AsF5 [I4, No. 79] by r2SCAN+rVV10 → net magnetic moment μ 0.00 μB/atom
Pb2MgOsO6 [I4/m, No. 87] by r2SCAN (remark: the magnetic order is undecided) → net magnetic moment μ 0.00 μB/atom
TiRhBi [F-43m, No. 216] by r2SCAN → atomic volume 20.2 Å³ per atom
Ti3MoAl2 [P-3m1, No. 164] by PBE → E_f -0.34 eV per atom
Fr2IBr5 [R-3m] by r2SCAN+rVV10 → E_f -1.09 eV per atom
ZnZrF6 [R-3, No. 148] by r2SCAN → mass density 3.82 g cm⁻³, energy above the lowest-energy combination of other phases 15 meV per atom, atomisation energy per atom 5.04 eV per atom
ScCoH3 [Cmcm, No. 63] by r2SCAN → E_f -0.49 eV per atom
double perovskite Ca2CrTaO6 by r2SCAN+U → net magnetic moment μ 0.00 μB/atom
ScMgPt2 [P4/mmm] by r2SCAN → atomic volume 16.6 Å³ per atom
NaCaBiF6 [P3, No. 143] by r2SCAN → net magnetic moment μ 0.00 μB/atom
Li4Ag2F11 [Amm2, No. 38] by r2SCAN → atomic volume 12.0 Å³ per atom
RuWBr6 [P-31m, No. 162] by r2SCAN+U+rVV10 → mass density 5.74 g cm⁻³, energy above the lowest-energy combination of other phases 5 meV per atom, electronic density of states at the Fermi level N(EF) 0.36 per eV per atom
NaRh2As2 [I4/mmm, No. 139] by r2SCAN → atomic volume 19.2 Å³ per atom
RbAgLa2Se4 [R-3m, No. 166] by r2SCAN+rVV10 → mass density 5.53 g cm⁻³, energy above the lowest-energy combination of other phases 43 meV per atom, atomisation energy per atom 4.68 eV per atom
EuTeS3 [R3c, No. 161] by the Hubbard-I limit (on PBEsol, with multiplets scaled to measurement) → f-ion oxidation state (Hubbard-I) 2
Zr9O [C2/m, No. 12] by PBEsol → atomic volume 20.5 Å³ per atom